[HSE06+D3(BJ)] tetragonal SnS2 (P42/nmc, No. 137): calculated smallest direct gap = 2.172 eV; vs experimental value: SnS2 (P-3m1): smallest direct gap 2.88 eV (optical measurement)
[HSE06 hybrid DFT] KSbN2 (Fd-3m): calculated smallest direct gap = 1.483 eV, median energy of the optical transitions = 6.859 eV
[HSE06 hybrid DFT] rhombohedral Sn2CdMg2S5 (R3m, No. 160): calculated smallest direct gap = 1.193 eV
[HSE06+D3] C6F6 (P21/c): calculated smallest direct gap = 4.781 eV, hole mass (harmonic mean over directions) = 4.411 m_e
[HSE06 hybrid DFT] monoclinic YLaK2O4 (P2/m, No. 10): calculated smallest direct gap = 5.106 eV, median energy of the optical transitions = 10.86 eV
[HSE06 hybrid DFT] tetragonal SnGe2SiTe8 (P-4, No. 81): calculated smallest direct gap = 0.707 eV, median energy of the optical transitions = 3.382 eV
[HSE06 hybrid DFT] orthorhombic Ag3AsS4 (Pmn21, No. 31), at 2 GPa: calculated smallest direct gap = 1.775 eV
[PBEsol+D3(BJ)] hexagonal BTe3O3F15 (P63/m, No. 176), -3% biaxial strain in the (0001) plane: calculated smallest direct gap = 4.372 eV
[HSE06 hybrid DFT] rhombohedral ZnCa4Se5 (R-3m, No. 166): calculated smallest direct gap = 2.954 eV
[HSE06 hybrid DFT] tetragonal SnIn2MgN4 (I-42m, No. 121): calculated smallest direct gap = 1.365 eV, hole mass (harmonic mean over directions) = 0.326 m_e
[HSE06 hybrid DFT] Sc6WO12 (R-3), +2% uniaxial strain along [1-100], other dimensions held: calculated smallest direct gap = 4.809 eV, energy relative to the unstrained cell = 3.431 meV/atom, uniaxial stress, positive in tension = 5.210 GPa
[rVV10] triclinic C18H4F4N4Te4 (P-1, No. 2): calculated smallest direct gap = 1.024 eV
[optB88-vdW] trigonal PtSSe (P3m1, No. 156) (remark: doubtful: the gap is so narrow that the bands may be crossed or inverted): calculated smallest direct gap = 0.546 eV
[PBEsol+D3(BJ)] monoclinic C6H6IP (P21/m, No. 11): calculated smallest direct gap = 3.036 eV
[TPSSh] rhombohedral AsInS2 (R3m, No. 160): calculated smallest direct gap = 1.454 eV
[WC] tetragonal Mg3BN3 (P4/mmm, No. 123) (remark: doubtful: the gap is so narrow that the bands may be crossed or inverted): calculated smallest direct gap = 0.277 eV
[SCC-DFTB+LJ (tight binding)] C4H10 (P21/c), at 3 GPa: calculated smallest direct gap = 12.41 eV
[rev-vdW-DF2] trigonal Pt2SrBaO6 (P3m1, No. 156): calculated smallest direct gap = 1.930 eV
[GW (G0W0@PBE)] trigonal GaScN2 (P3m1, No. 156), at 6 GPa: calculated smallest direct gap = 3.353 eV
[PBEsol+D3(BJ)] Cl (Cmce): calculated smallest direct gap = 2.630 eV
[r2SCAN meta-GGA] Li2HgSiSe3Te (Cm): calculated smallest direct gap = 1.512 eV
[HSE06 hybrid DFT] tetragonal Ca4SbSe2Cl (I4/mmm, No. 139): calculated smallest direct gap = 2.049 eV, shear modulus (Hill average) = 27.81 GPa, Young's modulus (Hill average) = 68.23 GPa, elastic constant C11 = 98.45 GPa, elastic constant C12 = 17.35 GPa, elastic constant C13 = 17.34 GPa
[r2SCAN0] YLuAl2O6 (P4/mmm), on the lattice of LaLuAl2O6: calculated smallest direct gap = 5.832 eV
[SCAN+rVV10] orthorhombic Ga4BPAs4 (Imm2, No. 44): calculated smallest direct gap = 0.465 eV
[RS-DDH] orthorhombic SnO (Pmn21, No. 31): calculated smallest direct gap = 2.860 eV; vs experimental value: SnO (P4/nmm): smallest direct gap 2.27 eV
[HSE06 hybrid DFT] cubic Zn3MgS4 (P-43m, No. 215): calculated smallest direct gap = 3.508 eV, hole mass (harmonic mean over directions) = 0.458 m_e, shear modulus (Hill average) = 29.89 GPa, Young's modulus (Hill average) = 78.58 GPa, elastic constant C11 = 94.87 GPa, elastic constant C12 = 58.55 GPa; vs experimental value: Zn0.75Mg0.25S (alloy, P63mc): band gap 3.95 eV (film, 300 K, optical transmission)
[GLLB-SC] Mg3Cd2ZnTe6 (P-4m2), +1.5% uniaxial strain along [001]: calculated smallest direct gap = 2.553 eV
[HSE06 hybrid DFT] orthorhombic AuZnRbTe2 (Cmme, No. 67): calculated smallest direct gap = 2.695 eV
[r2SCAN+D3(BJ)] cubic Kr (Fm-3m, No. 225): calculated smallest direct gap = 8.047 eV; vs experimental value: Kr (solid, Fm-3m): band gap 11.6 eV (single crystal)
[HSE06 hybrid DFT] rhombohedral Ga3InBP5 (R3m, No. 160), -1.5% biaxial strain in the (11-20) plane: calculated smallest direct gap = 0.890 eV, energy relative to the unstrained cell = 5.786 meV/atom, mean in-plane stress, positive in tension = -3.008 GPa
[DD-r2SCANH] cubic BiAgRb2F6 (Fm-3m, No. 225): calculated smallest direct gap = 6.952 eV, median energy of the optical transitions = 14.50 eV
[PBEsol0] GeCl3 (R-3), at 3 GPa: calculated smallest direct gap = 5.739 eV, median energy of the optical transitions = 10.95 eV